Simulation summary

With PBEsol, we obtain for Cl substituting for O (site 1 of 3) in Ta2O5 (Pbam) (1 in 20) a substitution energy of 3.4 eV. Calculations on the copper tantalum selenide Cu3TaSe4 (No. 215) with PBE0 yield a calculated band gap of 3.3 eV. When it is measured, the band gap is 2.36 eV (powder, optical measurement). With PW91, we obtain for the (100) surface of AgAl5 (C2/m) (21.2 Å film) (remark: doubtful: it includes the strain energy of another functional's geometry) a surface energy of 0.8 J/m2. Calculations on a film with its surfaces parallel to the (11-20) planes of cadmium zinc sulfide CdZn3S4 (ca. 8 Å thick, in the ordered crystal's own setting, outermost S sites occupied by O) with HSE06@PBE yield a calculated band gap of 3.1 eV. Calculations on intermetallic Fe3CoPtNi (No. 38) with r²SCAN yield a calculated band gap of 0.0 eV. With r²SCAN, we obtain for the cesium rubidium hydride CsRb3H4 (No. 221) a static dielectric constant of 9. With RPBE, we obtain for CdHgTe2 (P-4m2) an energy of mixing from CdTe and HgTe in the F-43m structure of 4.601 meV/atom. With HSE06@PBE, we obtain for the HfWN2O2(010) surface (No. 7) (15.1 Å slab) an electron affinity of 4.3 eV.